Simulation summary

Formula & Space group & System & Method & Remark & EA [eV] & expt. \\
\hline
ordered Ga$_{0.2}$Al$_{0.8}$P(100) surface & No. 82 & 17.4 Å film & DFT (PBE) & - & 4.64 & - \\
Ta$_{2}$O$_{5}$(010) surface & No. 59 & 13.0 Å film & DFT (PBEsol) & - & 4.72 & Ta2O5 (phase not stated): electron affinity = 3.3 eV \\
MgZnSSe & P3m1 & (11-20) surface, 10.1 Å film & DFT (PBE) & - & 3.61 & - \\
GeSiCSn & R3m & (11-20) surface, 7.5 Å film & PBE+D3 & - & 4.33 & - \\
zinc-blende ZnS(110) surface & - & 15.1 Å film & DFT (PBEsol) & - & 3.74 & electron affinity = 3.8 eV ((110) face, photoemission ionisation energy minus band gap) \\
wurtzite GaAs(11-20) surface & No. 186 & 6.1 Å film & r2SCAN meta-GGA & - & 4.43 & GaAs (F-43m): electron affinity = 4.07 eV (300 K) \\
ordered W$_{0.5}$Mo$_{0.5}$Se$_{2}$ & No. 59 & freestanding sheet, 2 layers & DFT (PBE) & - & 3.84 & - \\
AlScGaN$_{3}$(110) surface & No. 107 & 4.3 Å film & PW91 & - & 2.95 & - \\
Mg$_{2}$H$_{2}$O$_{3}$ & No. 164 & freestanding sheet, 2 layers & r2SCAN meta-GGA & - & 0.54 & - \\
Mg2SnS3 & Immm & (010) surface, 8.2 Å film & optB86b-vdW & - & 3.47 & - \\
ordered Hf$_{0.5}$Ti$_{0.5}$O$_{2}$(100) surface & No. 4 & 9.7 Å film & DFT (PBEsol) & - & 4.95 & - \\
BiSb3Se6 & Cm & sheet, 1 layer & DFT-LDA & - & 5.25 & - \\
ScY2AlO6 & P-6m2 & (11-20) surface, 5.3 Å film & r2SCAN meta-GGA & - & 1.58 & - \\
B$_{6}$P(0001) surface & No. 166 & 7.9 Å film & DFT-LDA & - & 4.43 & - \\
PbSnSSe(11-20) surface & No. 160 & 12.6 Å film & HSE06 hybrid DFT & - & 3.32 & - \\
ordered InSe$_{0.5}$S$_{0.5}$(100) surface & No. 31 & 4.0 Å film & DFT (PBEsol) & - & 4.25 & - \\
InSb(110) surface & - & 9.4 Å film & DFT (PBE) & - & 3.88 & electron affinity = 4.59 eV (single crystal, (110) face, photoelectric threshold minus gap) \\
GeSi$_{5}$(11-20) surface & No. 156 & 5.8 Å film, hydrogen-capped & DFT (PBE) & - & 3.28 & - \\
InGaAlN$_{3}$(001) surface & No. 4 & 9.8 Å film & HSE06@PBE & - & 3.98 & - \\
SiO$_{2}$(110) surface & No. 20 & 4.3 Å film & r2SCAN meta-GGA & - & 2.39 & SiO2 (amorphous): electron affinity = 0.9 eV (298 K) \\
BaCO$_{3}$(001) surface & No. 62 & 4.4 Å film & PBE+D3 & - & 0.84 & - \\
ordered Si$_{0.5}$Sn$_{0.5}$(001) surface & No. 51 & 12.2 Å film, hydrogen-capped & rSCAN & - & 4.12 & - \\
ordered GaTe$_{0.5}$Se$_{0.5}$ & - & neutral antisite Se on the Te sublattice in a sheet, 36-atom cell & DFT-LDA & doubtful & 4.34 & - \\
LaSO & Cmce & (110) surface, 10.7 Å film & HSE06@PBE & - & 1.33 & - \\
OsSe$_{2}$(001) surface & No. 205 & 11.9 Å film & DFT (PBEsol) & - & 4.71 & - \\
ZrO$_{2}$(100) surface & No. 137 & 7.2 Å film & r2SCAN meta-GGA & - & 2.17 & ZrO2 (phase not stated): electron affinity = 2.07 eV \\
sphalerite-type CdSe(110) surface & - & 8.8 Å film & DFT (PBE) & - & 4.39 & CdSe (P63mc): electron affinity = 4.95 eV (approximate value) \\
rock-salt LiBr(001) surface & - & 16.5 Å film & r2SCAN meta-GGA & - & 1.17 & - \\
ordered Sc$_{0.5}$In$_{0.5}$N(110) surface & No. 123 & 11.4 Å film & r2SCAN meta-GGA & - & 3.49 & - \\
CdHg$_{2}$SeTe$_{2}$(11-20) surface & No. 156 & 9.2 Å film & r2SCAN meta-GGA & - & 4.20 & - \\
ScInGa$_{2}$O$_{6}$(10-10) surface & No. 164 & 11.5 Å film & DFT (PBEsol) & - & 4.54 & - \\
Cu2GaAlO4 & P-3m1 & (11-20) surface, 5.8 Å film & DFT (PBEsol) & - & 3.84 & - \\